Pb2HfZrO6 (I4mm), -2% biaxial strain in the (110) plane; r2SCAN+rVV10; theoretical lowest direct bandgap: 2.893 eV
InTaO₄ (No. 65); GGA-PBE; average volume per atom: 12.8 Å³/atom; vs lab value: InTaO4 (P2/c): volume 11.98 Å³/atom (diffraction)
cubic ZrOS; HSE06@PBE; theoretical lowest direct bandgap: 4.477 eV
AgCuS (No. 129), ε_biax = +2.4% in the (100) plane; GGA-PBEsol; lattice parameter c: 6.149 Å; crystal density: 7.255 g/cm³; mean nearest-neighbour distance: 2.460 Å; shortest Ag–neighbor distance in the first coordination shell: 2.597 Å; maximum first-shell bond length around silver: 2.900 Å; lattice strain perpendicular to the (100) planes: -3.110 %; vs lab value: unstrained AgCuS (stromeyerite, Cmcm): density 6.26 g/cm³ (calculated from X-ray cell)
AgSbSe₂ (No. 123), -0.75% [110] uniaxial strain; r²SCAN; lattice constant a: 4.078 Å; lattice parameter c: 5.633 Å; crystal density: 6.872 g/cm³; mean nearest-neighbour distance: 2.816 Å; shortest Ag–neighbor distance in the first coordination shell: 2.816 Å; maximum first-shell bond length around silver: 2.897 Å; vs lab value: unstrained AgSbSe2 (halite, Fm-3m): density 6.6 g/cm³
InH2F (P4/mmm); SevenNet-0 (machine-learned potential); average volume per atom: 15.5 Å³/atom
Ga2TeSe (P-6m2); SCAN; directional harmonic mean hole mass ⟨1/m_h*⟩⁻¹: 0.119 m_e
Al₃Te₄ (No. 227); PET-MAD-S 1.6 (machine-learned potential); average volume per atom: 28.3 Å³/atom
MgMnSe₂ (No. 8); PET-OMat-S+D3(BJ) (machine-learned potential); polycrystalline shear modulus in the Voigt-Reuss-Hill approximation: 13.32 GPa; Hill-averaged Young's modulus: 36.76 GPa; Poisson's ratio (Voigt–Reuss–Hill average): 0.380; v_L (polycrystal): 4.199 km/s; transverse sound velocity v_t of the polycrystalline aggregate: 1.847 km/s; Debye temperature from elastic constants: 211.7 K
HfSSe (No. 156); PBE+D3(BJ); enthalpy of formation: -1.52 eV/atom
D019 Ti₃Al, +2.4% shear deformation between [0001] and [11̄00]; GGA-PBEsol (remark: without LO-TO splitting); highest-frequency Γ mode without LO–TO splitting: 323 cm-1
MoSiC₂ (No. 115), ε_biax = +3% in the (001) plane; DFT-LDA; DOS within ~0.2 eV of E_F: 0.636 states/eV per atom; average band velocity magnitude at E_F: 4.053 10⁵ m/s; average of the two in-plane principal stresses (tension taken as positive): 7.870 GPa